DFT results

According to LDA (VWN), hexagonal PdFe5 in P-6m2 has a net magnetic moment μ of 0.49 Bohr magnetons per atom.
At the DFT (PBEsol) level, trigonal VPtS4 in P-3m1 (constrained to the SnPtS4 lattice) shows a net magnetic moment μ of 0.18 Bohr magnetons per atom.
According to r2SCAN meta-GGA, hexagonal Eu6AgIn in P-6m2 has a net magnetic moment μ of 5.76 Bohr magnetons per atom.
In the lab, unstrained Ni0.75Pt0.25 (alloy) shows a saturation moment per atom of 0.44 μB. According to SCAN, orthorhombic PtNi3 in Cmmm (sheared by +4.5% between the [010] and [100] axes) has a net magnetic moment μ of 0.71 Bohr magnetons per atom.
According to DFT-LDA, orthorhombic MnMoO4 (manganese(II) molybdate) in Cmmm (-0.5% equibiaxial strain in (010)) has a net magnetic moment μ of 0.37 Bohr magnetons per atom.
According to DFT (PBE), Mn2CoNiAs2 in R3m (at 6 GPa) has a net magnetic moment μ of 1.17 Bohr magnetons per atom.
At the r2SCAN meta-GGA level, MoMnN in F222 (remark: doubtful) shows a net magnetic moment μ of 0.74 Bohr magnetons per atom.
According to AM05, trigonal CuCrTe2 in P-3m1 has a net magnetic moment μ of 0.78 Bohr magnetons per atom.
According to DFT (PBEsol), cubic Sr2ScReO6 in Fm-3m (+1.5% equibiaxial strain in (001)) (remark: doubtful) has a net magnetic moment μ of 0.07 Bohr magnetons per atom.
Measurements on NdAlGe (I41md) find a saturation moment per atom of 0.9333 μB (noncentrosymmetric tetragonal I4_1md, single crystal, in a saturating field, 2 K, magnetometry). According to LAK, NdAlGe in I41md has a net magnetic moment μ of 1.12 Bohr magnetons per atom.
According to r2SCAN meta-GGA, CsMgVF6 in Imma has a net magnetic moment μ of 0.22 Bohr magnetons per atom.
According to DFT-LDA, tetragonal RbKMnF4 in I4mm has a net magnetic moment μ of 0.71 Bohr magnetons per atom.
According to PBE+U, LiV4Cd3O12 in R-3 has a net magnetic moment μ of 0.15 Bohr magnetons per atom.
At the r2SCAN meta-GGA level, orthorhombic RuCuCo in Imm2 shows a net magnetic moment μ of 0.97 Bohr magnetons per atom.
In experiments on unstrained HgCr2S4 (spinel, Fd-3m), the saturation moment per atom is 0.78 μB (in a saturating field, metamagnetic, spiral order in zero field). At the HSE06 hybrid DFT level, cubic HgCr2S4 (mercury thiochromite) in Fd-3m (-3% uniaxial strain parallel to [110]) shows a net magnetic moment μ of 0.86 Bohr magnetons per atom.
At the DFT (PBEsol) level, MnCo in Pm-3m (+3% biaxial strain in the (111) plane) shows a net magnetic moment μ of 2.02 Bohr magnetons per atom.
At the DFT (PBE) level, tetragonal Sr2TiRuO6 in I4/m (+2.4% equibiaxial strain in (001)) shows a net magnetic moment μ of 0.20 Bohr magnetons per atom.
According to PW91, rhombohedral MnTe (manganese monotelluride) in R-3m has a net magnetic moment μ of 0.00 Bohr magnetons per atom.
According to LDA (VWN), cubic Co3O4 (cobaltosic oxide) in Fd-3m (remark: doubtful: the run may have ended in a false, metastable or unconverged electronic or spin state) has a net magnetic moment μ of 0.43 Bohr magnetons per atom.
At the DFT (PBE) level, Ru2Ni3Sn2 in Pnma shows a net magnetic moment μ of 0.00 Bohr magnetons per atom.
According to DFT (PBE), Hf3VCN3 in Amm2 (+3% shear strain between [010] and [001]) has a net magnetic moment μ of 0.12 Bohr magnetons per atom.
According to DFT-LDA, CrCuAs in P-62m (remark: not the ground state) has a net magnetic moment μ of 1.27 Bohr magnetons per atom.
At the DFT (PBE) level, MnTiO3 in R3c (+1.5% biaxial strain in the (0001) plane) shows a net magnetic moment μ of 0.00 Bohr magnetons per atom.
At the PBE+U level, rhombohedral CaFe2Al2O7 in R-3c shows a net magnetic moment μ of 0.00 Bohr magnetons per atom.